formula & space group & system & theory & remark & result & experimental value \\
\hline
monoclinic Pt2Ag3NiIr & Cm & - & PBEsol & - & ΔEf 0.2 eV atom⁻¹ & - \\
CoRu5 & Amm2 & - & r²SCAN & - & magnetization M 0.2 μB/atom & - \\
monoclinic Co3Ru2Mn & C2/m & - & PBEsol & doubtful; without LO-TO splitting & top zone-centre optical mode 292 1/cm & - \\
Y2Ni3SnGe4 & P-4m2 & - & r2SCAN+rVV10 & - & ΔEf -0.6 eV atom⁻¹ & - \\
tetragonal Zn2CdMgTe4 & I-4m2 & - & BEEF-vdW & doubtful: it includes the strain energy of another functional's geometry & ΔEf -0.3 eV atom⁻¹ & - \\
OsGaO4 & P21/c & - & LAK & - & D(E) averaged from about 0.4 eV below to about 0.4 eV above EF 0.492 states/eV per atom & - \\
monoclinic K2N2F & C2/m & - & AM05 & - & D(E) averaged from about 0.2 eV below to about 0.2 eV above EF 0.477 states/eV per atom & - \\
monoclinic Sn2GeSe3 & C2/c & - & SevenNet-0 (machine-learned potential) & - & mean atomic volume 27 Å^3/atom & - \\
rhombohedral Hg3BeS2Te2 & R3m & on the lattice of BeCd3S2Te2 & MACE-MPA-0 (machine-learned potential) & - & Hill-averaged shear modulus GH 12.92 GPa; aggregate Young's modulus Y (VRH) 35.65 GPa; stiffness matrix element C11 65.18 GPa; stiffness matrix element C12 35.94 GPa; stiffness matrix element C13 37.51 GPa; stiffness matrix element C33 100.8 GPa & - \\
cubic NbPbO3 & Pm-3m & - & PBEsol & - & ΔEf -2.1 eV atom⁻¹ & - \\
rhombohedral ZrLa2CaO6 & R3 & - & r²SCAN & doubtful & hole eff. mass (directional harmonic avg.) 2.405 m0 & - \\
trigonal BiMnRbCl6 & P312 & - & r²SCAN & - & computed VBM–CBM gap 3.6 eV & - \\
rhombohedral Cu4Pt3 & R3m & - & EAM (force field) & - & Hill-averaged shear modulus GH 46.43 GPa; aggregate Young's modulus Y (VRH) 127.4 GPa; stiffness matrix element C11 247.7 GPa; stiffness matrix element C12 139.3 GPa; stiffness matrix element C13 113.5 GPa; stiffness matrix element C33 262.7 GPa & - \\
SnPd2Cu & P4/mmm & - & MS2 & doubtful: it includes the strain energy of another functional's geometry & ΔEf -0.4 eV atom⁻¹ & - \\
higher manganese silicide Mn4Si7 & - & -1.6% uniaxial strain along [001] & PET-OMAD-S (machine-learned potential) & - & mean atomic volume 11 Å^3/atom & unstrained Mn4Si7 (P-4c2): volume = 12.12 Å³/atom (diffraction) \\
tetragonal Bi2CuAgO2S2 & P-4m2 & - & v2-sregTM & - & computed minimum direct energy gap 0.861 eV & - \\
ScAlO3 & P63/mmc & - & LDA & - & conduction-band effective mass 0.72 m0 & - \\
monoclinic CuP2MoSe6 & C2 & - & r2SCAN+rVV10 & - & crystallographic density Dx 5.063 g/cm3; mean nearest-neighbor separation 2.276 Å; lattice constant a 6.257 Å; unit-cell parameter b 10.92 Å; c-axis length 6.968 Å; β (conventional cell) 106.7 deg & - \\
orthorhombic NiBaO2 & Cmcm & +1.6% biaxial strain in the (100) plane & rigid-ion Morse (force field) & doubtful: it relaxed to a cell whose proportions differ from the given one's by over 8% & elastic strain energy 3.337 meV per atom; mean in-plane stress σ∥ (positive = tensile) 1.881 GPa & - \\
tetragonal Co2LiSbSe4 & I-42m & -1.5% biaxial strain in the (001) plane & MVS & - & D(E) averaged from about 0.2 eV below to about 0.2 eV above EF 0.876 states/eV per atom & - \\
monoclinic Ni5Co2Ru5 & C2/m & on the lattice of Fe5Co2Ni5 & HSE06 & - & D(E) averaged from about 0.4 eV below to about 0.4 eV above EF 0.519 states/eV per atom; degree of spin polarisation around EF -1.77 %; largest atomic spin magnetic moment 2.122 μB & - \\
monoclinic CuCa2F8 & C2/m & +1% biaxial strain in the (010) plane & PBEsol & - & magnetization M 0.1 μB/atom & - \\
cubic PbVO3 & Pm-3m & - & PBEsol & doubtful & mean atomic volume 11 Å^3/atom & PbVO3 (P4mm): volume = 13.45 Å³/atom (90 K, diffraction) \\
rhombohedral PtSr2Ge & R3m & - & MACE-MPA-0 (machine-learned potential) & - & bulk modulus 27 GPa & - \\